{"formula": "WMo₂", "sg": "P3̄m1", "case": "(0001) face, 13.6 Å film", "xc": "r2SCAN meta-GGA", "theoretical energy gap [eV]": 0.00}
{"formula": "FeNiB₂", "sg": "Pmn2₁", "case": "(100) face, 9.2 Å film", "xc": "DFT-LDA", "remark": "doubtful: it includes the strain energy of another functional's geometry", "E_surf [J/m2]": 3.66}
{"formula": "beta-FeB", "sg": "Pnma", "case": "(001) face, 8.0 Å film", "xc": "DFT (PBE)", "workfunction [eV]": 4.68, "experiment": "FeB (Pnma): work function = 3.6 eV"}
{"formula": "HfTiC", "sg": "R3m", "case": "(11-20) surface, 6.3 Å film", "xc": "DFT (PBEsol)", "E_surf [J/m2]": 3.02}
{"formula": "CuAuSn", "case": "thin (001)-oriented layer, about 13 Å thick, with Si for the outermost Sn", "xc": "AM05", "workfunction [eV]": 4.67}
{"formula": "B1 PbSe", "xc": "DFT (PBE)", "theoretical energy gap [eV]": 0.26, "experiment": "band gap = 0.27 eV (powder, diffuse reflectance)"}
{"formula": "monoclinic ZrO2", "sg": "P21/c", "case": "(010) surface, 5.2 Å film", "xc": "RPBE", "remark": "doubtful: it includes the strain energy of another functional's geometry", "E_surf [J/m2]": 2.03, "experiment": "ZrO2 (monoclinic, P21/c): mean surface energy = 2.9 J/m² (surface enthalpy, hydrated surface, averaged over facets, calorimetry on nanoparticles)"}
{"formula": "ordered Sn₀.₅Ge₀.₅Se", "sg": "Pmc2₁", "case": "isolated sheet, 3 layers", "xc": "DFT (PBE)", "remark": "doubtful", "electron affinity (EA) [eV]": 4.35}
{"formula": "Li₂Pt", "sg": "P6/mmm", "case": "(112̄0) face, 6.3 Å film", "xc": "DFT (PBE)", "workfunction [eV]": 3.75}
{"formula": "SnSi2Ge3", "sg": "I-4m2", "xc": "DFT (PBEsol)", "remark": "doubtful: it includes the strain energy of another functional's geometry", "heat of formation [eV atom⁻¹]": 0.07}
{"formula": "MoTi", "sg": "Pm3̄m", "case": "(110) face, 11.1 Å film", "xc": "DFT (PBEsol)", "mean NN distance [Å]": 2.650, "film thickness t from the outermost nuclear positions [Å]": 8.700, "minimum nearest-neighbour distance [Å]": 2.630}
{"formula": "BaSrZnAs₂", "sg": "P3m1", "case": "(112̄0) face, 4.4 Å film", "xc": "DFT (PBEsol)", "IP [eV]": 3.04}
{"formula": "In3Ga2AlP6", "sg": "P3m1", "case": "neutral P vacancy (site 5 of 6), 36-atom cell", "xc": "PBE0", "theoretical energy of the lowest unoccupied state relative to the highest occupied state [eV]": 0.000, "largest local spin magnetic moment μ_spin [Bohr magnetons]": 0.167}
{"formula": "rutile-type SiO₂", "case": "substitutional gallium impurity at the silicon site, 1 in 8", "xc": "DFT-LDA", "remark": "doubtful: it includes the strain energy of another functional's geometry", "substitution energy [eV]": 4.94}
{"formula": "Hf₃ZrS₅Se₃", "sg": "Pm", "case": "neutral vacant sulfur site (site 4 of 5), 24-atom cell", "xc": "DFT-LDA", "remark": "doubtful: the moment doesn't fit the electron count, so bands are partly filled on this k-mesh", "theoretical energy of the lowest unoccupied state relative to the highest occupied state [eV]": 0.000}
{"formula": "hexagonal close-packed Pd", "case": "(0001) face, 6.8 Å film", "xc": "DFT (PBEsol)", "workfunction [eV]": 5.46, "experiment": "Pd (Fm-3m): work function = 5.1 eV"}
{"formula": "Sc₂Pt₃Si₂", "sg": "Pbam", "case": "(010) face, 13.0 Å film", "xc": "DFT (PBEsol)", "workfunction [eV]": 3.71}
{"formula": "C15 CaNi2", "sg": "Fd-3m", "xc": "DFT (PBEsol)", "DOS near E_F (about ±0.4 eV) [states/eV per atom]": 0.791}
{"formula": "Ti₃Pb", "sg": "P6₃/mmc", "case": "(0001) face, 4.7 Å film", "xc": "DFT (PBEsol)", "DOS near E_F (about ±0.2 eV) [states/eV per atom]": 1.974}
{"formula": "Tl2WCl6", "sg": "Fm-3m", "case": "(110) surface, 14.2 Å film", "xc": "DFT (PBE)", "E_surf [J/m2]": 0.05}
{"formula": "PdSbSe", "sg": "P213", "case": "S substituting for Se, 1 in 8", "xc": "PW91", "DOS near E_F (about ±0.4 eV) [states/eV per atom]": 0.382}
{"formula": "MnFeGe₄", "sg": "I422", "case": "(100) face, 5.8 Å film", "xc": "DFT (PBEsol)", "DOS near E_F (about ±0.2 eV) [states/eV per atom]": 0.636, "spin polarization ratio near the Fermi energy [%]": -33.74, "largest local spin magnetic moment μ_spin [Bohr magnetons]": 2.144}
{"formula": "corundum-type In2O3", "sg": "R-3c", "case": "(0001) surface, 7.3 Å film", "xc": "DFT (PBEsol)", "E_surf [J/m2]": 1.14}
{"formula": "ordered TiSi₀.₇₅Ge₀.₂₅", "sg": "P2/m", "case": "substitutional tantalum impurity at the titanium site (site 1 of 2), 6.25% Ta", "xc": "DFT (PBEsol)", "DOS near E_F (about ±0.4 eV) [states/eV per atom]": 0.582}
{"formula": "ordered GeS₀.₅Se₀.₅", "sg": "Pmc2₁", "case": "isolated sheet, 4 layers", "xc": "DFT (PBEsol)", "remark": "doubtful", "electron affinity (EA) [eV]": 3.99}
{"formula": "rutile MgF₂", "xc": "DFT (PBE)", "unit-cell edge length a [Å]": 4.684, "c-axis lattice parameter [Å]": 3.084, "theoretical density [g cm⁻³]": 3.058, "mean NN distance [Å]": 2.010, "minimum nearest-neighbour distance [Å]": 2.010, "experiment": "a = 4.628 Å (X-ray diffraction), density = 3.2 g/cm³ (polycrystal, hot-pressed)"}
{"formula": "PbCdTe2", "sg": "R-3m", "case": "(11-20) surface, 6.6 Å film", "xc": "DFT (PBEsol)", "IP [eV]": 4.60}
{"formula": "stannite Cu2CdSnS4", "sg": "I-42m", "xc": "PBE0", "theoretical energy of the lowest unoccupied state relative to the highest occupied state [eV]": 1.715}
{"formula": "Hf₂SnSiO₈", "sg": "I4̄m2", "xc": "r2SCAN meta-GGA", "highest phonon frequency at q = 0 for the cell used in the calculation [cm^-1]": 958.0, "ΔE_mix vs. I41/amd HfSiO₄ and I41/amd HfSnO₄ [meV per atom]": 35.45}
{"formula": "GaAlS₃", "sg": "P1̄", "case": "neutral sulfur-on-aluminum antisite, 30-atom cell, from the pure elements", "xc": "DFT (PBE)", "formation enthalpy [eV]": 4.82}
{"formula": "ordered Mg₀.₅Zn₀.₅O", "sg": "R3̄m", "xc": "DFT (PBE)", "remark": "doubtful: it includes the strain energy of another functional's geometry", "heat of formation [eV atom⁻¹]": -2.01}
{"formula": "TaNbC2", "sg": "R-3m", "case": "(11-20) surface, 4.7 Å film", "xc": "WC", "workfunction [eV]": 3.97}